Calculated properties

Crystal; Symmetry; System; Theory; Result; experiment
Ba2AgB2O6; C2/m; -; MVS; density of states within about 0.4 eV of the Fermi level 0.116 states/eV per atom; -
Co5W; Cmmm; -; DFT (PBEsol); "density of states within about 0.2 eV of the Fermi level 1.276 states/eV per atom; spin polarisation near the Fermi level -25.58 %; largest spin moment on one atom 0.980 μB"; -
Y4SiO8; C2/m; under 6 GPa pressure; mBJ; mean electron effective mass 1.47 m_e; -
NiPdYBaO5; P4mm; under 2.5 GPa pressure; SOGGA; density of states within about 0.2 eV of the Fermi level 0.270 states/eV per atom; -
Al2GaScN4; C2/m; -; DFT (PBEsol); lowest optical phonon at the zone centre (negative if imaginary) 161.9 cm⁻¹; -
Cu4Zr3SiGe; P-6; -; PET-OMAD-S (machine-learned potential); formation energy -0.57 eV/atom; -
PbIn2Ca; P4/mmm; -; WC; "elastic constant C13 31.03 GPa; elastic constant C33 62.28 GPa; elastic constant C44 18.40 GPa; Poisson's ratio (Hill average) 0.315; longitudinal speed of sound in a polycrystal 2.960 km/s; transverse speed of sound in a polycrystal 1.537 km/s"; -
Ta2InScO8; P2; -; mBEEF; computed band gap 4.13 eV; -
ZnGa2Se4; Fd-3m; -; AM05; mean electron effective mass 0.04 m_e; -
Y2Co2O5; P42/m; -; optB88-vdW; net magnetic moment 0.22 μB/atom; -
K3AlF6; Fm-3m; started as Immm; PBEsol+D3(BJ); volume 15.0 Å³/atom; -
Pt3CrTi4; P4/mmm; -; PET-OMat-S (machine-learned potential); "elastic constant C44 74.41 GPa; Poisson's ratio (Hill average) 0.364; longitudinal speed of sound in a polycrystal 4.660 km/s; transverse speed of sound in a polycrystal 2.156 km/s; elastic Debye temperature 291.8 K"; -
AlSBr; P21/m; -; MS0; computed smallest direct gap 3.749 eV; -
Cu2Au3; R-3m; -; MACE-MPA-0 (machine-learned potential); bulk modulus 129 GPa; -
PtNi; R-3m; spins alternating (0001) planes; BEEF-vdW; net magnetic moment 0.00 μB/atom; Ni0.5Pt0.5 (alloy, Fm-3m): saturation moment per atom = 0.22 μB (average moment per atom)
AlMoTi2; P4/mmm; -; r2SCAN meta-GGA; elastic Debye temperature 439.2 K; -